First-principles data

- hexagonal MoP, +1.6% [1-100] uniaxial strain: HSE06 (remark: without LO-TO splitting) top zone-centre optical mode 421 cm^-1 [measured: unstrained MoP (P-6m2): highest zone-centre phonon = 409 cm⁻¹ (single crystal, Raman at room temperature)]
- BeO (F-43m), +3% biaxial strain in the (001) plane, other dimensions held: r2SCAN average nearest-neighbour interatomic distance 1.679 Å, min. Be–1NN distance 1.679 Å, distance from Be to its farthest first-shell neighbor 1.679 Å
- LiNbO3-type ZnGeO3: PBEsol mean atomic volume 9.6 A^3/atom
- La2PbSnO6 (R-3): evGW@r2SCAN calculated Eg^dir 4.549 eV
- trigonal BaSi2 (P-3m1), biaxial ε∥ = -0.75%, (0001) plane: HSEsol calculated bandgap 0.00 eV [measured: unstrained BaSi2 (Pnma): band gap = 1.24 eV (diffuse reflectance)]
- CaZnP (C2/m), +3% uniaxial strain along [010]: GW (G0W0 from r2SCAN) calculated Eg^dir 1.380 eV
- B19 TiPt (Pmma), -1% biaxial strain in the (001) plane: r2SCAN+SOC mean atomic volume 15.2 A^3/atom [measured: unstrained TiPt (Pm-3m): volume = 16.26 Å³/atom (diffraction)]
- TaGdO4 (P2/c), biaxial ε∥ = -2%, (001) plane: PBEsol magnetic moment per atom 1.17 μB per atom [measured: unstrained TaGdO4 (C2/c): saturation moment per atom = 1.147 μB (powder, saturating magnetisation at 2 K and 9 T)]